Compound  Symmetry  System  experiment  Theory  Remark  Atomic volume [Å³ per atom]
In3Ga2AlSb6  Pmm2  -  -  r2SCAN+D3(BJ)-ATM  -  31.6
Nb5Mo  Cmmm  -  -  r²SCAN  -  17.6
stannite-type Cu2HgSnS4  -  +2% axial strain in the [110] direction  -  N12  -  21.1
Mg4Cl3FAt4  I-42m  -  -  PET-MAD-S 1.6+D3(BJ) (machine-learned potential)  -  27.4
VNi  P21/m  +0.8% uniaxial strain along [010]  -  HSE  -  11.6
LiBO2  C2/c  -  LiBO2 (P21/c): volume 9.26 Å³/atom (diffraction)  r2SCAN+D3(BJ)  -  9.5
InAlPAs  R3m  +3% isotropic strain within the (0001) plane  -  PET-OMat-S (machine-learned potential)  -  26.1
CaYAsS  R3m  -  -  PET-OMAD-S (machine-learned potential)  -  23.3
RaMgPH  P3m1  -1% isotropic strain within the (0001) plane  -  HSE  -  22.3
In2Au2Sn  P-3m1  -  -  r²SCAN  -  23.8
ilmenite NiTiO3  R-3  -  volume 10.08 Å³/atom (diffraction)  rigid-ion Morse (force field)  not the ground state  10.4
ZrSc2Al9  P-3m1  -  -  DFT-LDA  -  16.4
MgCd4Se5  R3m  -  -  r²SCAN  -  28.3
SrInAgSe3  Cmcm  -  -  MACE-MPA-0 (machine-learned potential)  -  25.4
MgY2Ni2  Immm  at a pressure of 1.5 GPa  -  GGA-PBEsol  -  18.9
KCdF2Br  P4/mmm  -  -  rSCAN  -  21.8
In3VO4  Imm2  -  -  HSE  -  19.3
AlSiS  R-3m  +0.75% isotropic strain within the (0001) plane  -  r2SCAN+D3(BJ)  -  21.5
ZnGa2S2Te2  P1  -  -  PET-MAD-S 1.6+D3(BJ) (machine-learned potential)  -  25.2
Al2Sn2Se3S  Fmm2  -  -  PET-OMat-S (machine-learned potential)  -  26.4
CaGa2O4  Fd-3m  -  CaGa2O4 (P21/c): volume 13.29 Å³/atom (diffraction)  r²SCAN  -  11.8
NiSi  I41/amd  -  NiSi (Pnma): volume 12.09 Å³/atom (diffraction)  r²SCAN  -  11.0
CsNaLi2Te2  P4mm  -  -  PET-OMat-S (machine-learned potential)  -  33.2
La3Hf2ScGa6  Cmmm  -  -  GGA-PBEsol  doubtful: it relaxed to a cell whose proportions differ from the given one's by over 8%  21.4